Calculated properties

- GaInN2 in P3m1, -2.4% uniaxial strain along [1-100]: PET-MAD-S 1.6 (machine-learned potential) average volume per atom 13.3 A^3/atom
- LuNi2Si2 in I4/mmm, -1% biaxial strain in the (001) plane: PET-MAD-S 1.6 (machine-learned potential) average volume per atom 14.1 A^3/atom
- GeS2Sn, freestanding sheet, on the lattice of SnGeSe2: PBE0@PBE ionization potential 5.99 eV
- LaO2STi in P4/mmm: PBEsol D(E) averaged from about 0.2 eV below to about 0.2 eV above E_F 0.373 states/eV per atom
- Hf2SSeTe2 in C2/m: PBE ⟨d⟩ from the Hf site to its 6 NNs 2.764 Å
- Pb4Se4SnTe in R3m: rev-vdW-DF2 density 7.718 g cm⁻³, average nearest-neighbor distance ⟨d_NN⟩ 3.082 Å, unit-cell parameter a 4.391 Å, c-axis length 53.77 Å, ⟨d⟩ from the Pb site to its 3 NNs 3.087 Å
- S3SeW2 in P-3m1: PBE+D3(BJ) ΔH_f -0.86 eV per atom
- Ge3N8Si3 in P-6, +0.5% biaxial strain in the (0001) plane: optB88-vdW E_strain 0.893 meV per atom, average in-plane stress (σ_xx + σ_yy)/2 (tensile > 0) 2.328 GPa
- CeNi4Sn in Cmmm: rSCAN (remark: doubtful: it includes the strain energy of another functional's geometry) ΔH_f -0.34 eV per atom
- Cu3Ni in P4/mmm: PET-OMat-S (machine-learned potential) average volume per atom 11.5 A^3/atom
- Ge2SeTe in P4/mmm: r2SCAN lowest zone-centre optic mode frequency (negative when imaginary) -128.0 cm⁻¹
- CdMg3S6Zn2 in P3m1, on the lattice of Mg3CdZn2Se6: PBE hole effective mass (harmonic mean over directions) 0.620 m_e
- In2LiPd in Fm-3m: PBEsol lowest zone-centre optic mode frequency (negative when imaginary) 123.9 cm⁻¹
- B1 InN, +1.5% uniaxial strain along [001]: SCAN E_strain 1.579 meV per atom, uniaxial stress (tension positive) 2.880 GPa
- O4SiSn in Cc, -1.2% uniaxial strain along [010]: r2SCAN calculated bandgap energy 3.67 eV
- GePd3SnZn3 in Pm: PET-OMat-S (machine-learned potential) G_VRH 18.71 GPa, polycrystalline Young's modulus (Hill) 52.86 GPa, Poisson's ratio (Voigt–Reuss–Hill average) 0.413, longitudinal sound speed in the polycrystalline material 3.715 km s⁻¹, shear sound speed (polycrystalline) 1.433 km s⁻¹, θ_D from the mean sound velocity 191.6 K
- Al5As2P3 in Cm: GFN1-xTB (tight binding) bulk modulus B_0 69 GPa
- C2Ge2PbSi3 in P3m1, at 4 GPa: GFN1-xTB (tight binding) average volume per atom 16.7 A^3/atom
- SnSiC2 in P3m1, P3m1 order with 12% unlike pairs: PBEsol calculated bandgap energy 0.84 eV
- Si5Sn3 in P3m1, on the lattice of Ge3Si5: r2SCAN average nearest-neighbor distance ⟨d_NN⟩ 2.342 Å, ⟨d⟩ from the Sn site to its 4 NNs 2.428 Å
- Ta3Te4 in P63/m: PBE D(E) averaged from about 0.4 eV below to about 0.4 eV above E_F 0.387 states/eV per atom
- GaIn3Se2Te2 in P3m1, -3.6% biaxial strain in the (0001) plane: PBE+D3(BJ) calculated lowest direct bandgap 0.158 eV
- GeBi2Se2Te2 in R-3m: LDA D(E) averaged from about 0.2 eV below to about 0.2 eV above E_F 0.408 states/eV per atom
- greenockite (CdS): HSEsol calculated lowest direct bandgap 2.014 eV [lab value: band gap 2.53 eV (wurtzite, 300 K)]
- HfO8SiSn2 in Cmmm: PBEsol (remark: without LO-TO splitting) highest optical phonon frequency at Γ 800 cm⁻¹
- AlGa2N3 in Immm, +0.5% uniaxial strain along [001]: r2SCAN calculated lowest direct bandgap 1.964 eV [lab value: AlGa2N3 (alloy, P63mc): band gap 4.09 eV (film, photoluminescence peak)]
- Fe2MnNi in P3m1: PBE net magnetic moment μ 0.56 μB/atom
- CaO6PbSrTi in I-4, -0.75% biaxial strain in the (001) plane: MACE-MPA-0 (machine-learned potential) average volume per atom 13.2 A^3/atom
- Co4NbTa in F-43m, -0.8% uniaxial strain along [001]: PBE D(E) averaged from about 0.2 eV below to about 0.2 eV above E_F 1.521 states/eV per atom, degree of spin polarisation around E_F -12.15 %, largest atomic spin magnetic moment 0.259 μB, E_strain 0.725 meV per atom, uniaxial stress (tension positive) -2.152 GPa
- Sr2HfRuO6 in C2/m, -1% biaxial strain in the (001) plane: PBE net magnetic moment μ 0.20 μB/atom
- AlAsGaN in P3m1, +2.4% uniaxial strain along [11-20], other dimensions held: MACE-MPA-0 (machine-learned potential) E_strain 3.897 meV per atom, uniaxial stress (tension positive) 3.192 GPa
- N8Nb7Ta in P2/m: PBEsol average volume per atom 10.5 A^3/atom